DFT results

[DFT (r2SCAN)] Ba1 Ge1 Li2 O4 (#121), (100) surface, 13.4 Å thick: ionization potential = 6.0 eV
[hybrid DFT (HSE06)] Pd5Se4 (P21/c), S substituting for Se (site 1 of 2), 1 in 16 (remark: doubtful: it includes the strain energy of another functional's geometry): substitution energy = 0.1 eV
[HSE12s+SOC] BaAuAl6 intermetallic (#123), neutral Ba antisite on the Al site (5-fold site), 32-atom host supercell: density of states N(E) averaged over approximately EF ± 0.4 eV = 0.282 states/eV per atom
[LAK] YAu2Si2 (I4/mmm), Sn substituting for Si, 1 in 10: density of states N(E) averaged over approximately EF ± 0.4 eV = 0.227 states/eV per atom
[MACE-MPA-0 (machine-learned potential)] Zr4PtCu intermetallic (#123) (remark: without LO-TO splitting): highest Γ-point phonon frequency = 213 cm⁻¹
[HISS] tantalum molybdenum rhenium sulfide (TaMo3ReS10), 2D slab: electron affinity = 4.6 eV
[hybrid DFT (HSE06)] nickel boride (Ni3B) (#63): density of states N(E) averaged over approximately EF ± 0.2 eV = 0.381 states/eV per atom
[DFT (r2SCAN)] trirutile WV2O6, substitutional Sn impurity at the vanadium site, 1 of 8 replaced: lattice parameter a = 4.641 Å, c-axis length = 8.952 Å, average bond length at the dopant site (6 nearest neighbors) = 2.047 Å, volume change per atom = 1.813 %
[hybrid DFT (HSE06)] SrMo6Se8 (R-3), W substituting for Mo, 1 in 12 (remark: doubtful: the cells may differ in a second way, such as a distortion that only some of them made, so their differences needn't come from the stated change): density of states N(E) averaged over approximately EF ± 0.4 eV = 0.278 states/eV per atom
[HISS] LiTlCl4 (C2/m), sheet, 1 layer: ionization potential = 9.4 eV
[DFT (PBEsol)] V4CoOs3 intermetallic (#229): B0 = 292 GPa
[WC] Ni3Co intermetallic (#194): density of states N(E) averaged over approximately EF ± 0.4 eV = 1.403 states/eV per atom, DOS spin polarization near EF = -73.24 %, highest spin magnetic moment among all atomic sites = 1.771 μ_B [experimental value: Ni3Co (alloy, Fm-3m): ordered moment = 1.9 μB (for Co, neutron diffuse scattering)]
[DFT (r2SCAN)] scandium titanium tantalum nitride (Sc3Ti2TaN6) (#12), neutral Sc vacancy (site 2 of 2), 36-atom host supercell: average displacement of first-nearest-neighbor atoms away from the defect site = 0.085 Å, displacement d_max of the most displaced host atom = 0.103 Å
[LAK] fluorite-type AuIn2: density of states N(E) averaged over approximately EF ± 0.4 eV = 0.351 states/eV per atom
[DFT (PBEsol)] iridium silicide (Ir4Si5) (#11), substitutional Sb impurity at the Ir site (next to 3 Ir and 7 Si), 1 of 16 replaced: substitution energy = 4.7 eV
[DFT (r2SCAN)] rubidium potassium iodide (RbK2I3) (#164), neutral Rb vacancy, 24-atom host supercell: average displacement of first-nearest-neighbor atoms away from the defect site = 0.064 Å, displacement d_max of the most displaced host atom = 0.065 Å